{"compound": "PdIn₂Se₄", "space_group": "#14", "method": "r2SCAN+rVV10", "mass per unit volume [g/cm^3]": 6.25, "E_hull (compound itself excluded from the hull) [meV per atom]": 6, "crystal binding energy relative to isolated atoms [eV atom⁻¹]": 3.52}
{"compound": "FeVO₂(OH)₂", "space_group": "#6", "method": "r2SCAN+U", "mass per unit volume [g/cm^3]": 4.31, "E_hull (compound itself excluded from the hull) [meV per atom]": 11}
{"compound": "BiGaO₃", "space_group": "#62", "method": "r2SCAN", "r2SCAN high-frequency relative permittivity": 6.18}
{"compound": "Mn3(AsO4)(OH)4", "space_group": "Pnma", "method": "r2SCAN+U", "mean atomic volume [A^3/atom]": 10.4, "measured": "volume = 10.31 Å³/atom (293 K, diffraction)"}
{"compound": "TlAgBiF6", "space_group": "Cmmm", "system": "(131) surface", "method": "r2SCAN", "E_surf [J m⁻²]": 0.26}
{"compound": "Ba2ZnPdO4", "space_group": "C2/c", "method": "r2SCAN", "mass per unit volume [g/cm^3]": 6.46, "E_hull (compound itself excluded from the hull) [meV per atom]": 54, "crystal binding energy relative to isolated atoms [eV atom⁻¹]": 4.61}
{"compound": "BaSrGa₂Se₅", "space_group": "#176", "method": "r2SCAN", "mass per unit volume [g/cm^3]": 4.66, "E_hull (compound itself excluded from the hull) [meV per atom]": 267, "crystal binding energy relative to isolated atoms [eV atom⁻¹]": 3.72}
{"compound": "Zn₂MnWS₆", "space_group": "#147", "method": "r2SCAN+rVV10", "heat of formation [eV atom⁻¹]": -0.82}